[PET-OMat-S (machine-learned potential)] AlCo4Fe2Ga (space group P4/mmm, tetragonal), periodic 1/1 multilayer: incompressibility = 196 GPa
[PET-MAD-S 1.6 (machine-learned potential)] LaScSiZr (space group C2/m, monoclinic), periodic 2/2 multilayer: incompressibility = 60 GPa
[MACE-MPA-0+D3(BJ) (machine-learned potential)] CsGdSeS (space group P2/c), 2 + 2 superlattice: incompressibility = 38 GPa
[PET-OMAD-S (machine-learned potential)] Ta2Mo3W3 (space group Pmmm), 1 + 1 superlattice: incompressibility = 254 GPa
[SevenNet-0 (machine-learned potential)] GeS4Sc6Si (space group Pmmm, orthorhombic), periodic 1/1 multilayer: incompressibility = 83 GPa
[MACE-MPA-0 (machine-learned potential)] AgIn2Ni (space group P-6m2, hexagonal): incompressibility = 66 GPa
[CHGNet 0.3.0 (machine-learned potential)] wurtzite SZn (space group P6_3mc, hexagonal): incompressibility = 67 GPa [experimental value: bulk modulus = 76 GPa (single crystal)]
[MACE-MPA-0 (machine-learned potential)] BHfZr (space group P2/m, monoclinic), periodic 1/1 multilayer: incompressibility = 133 GPa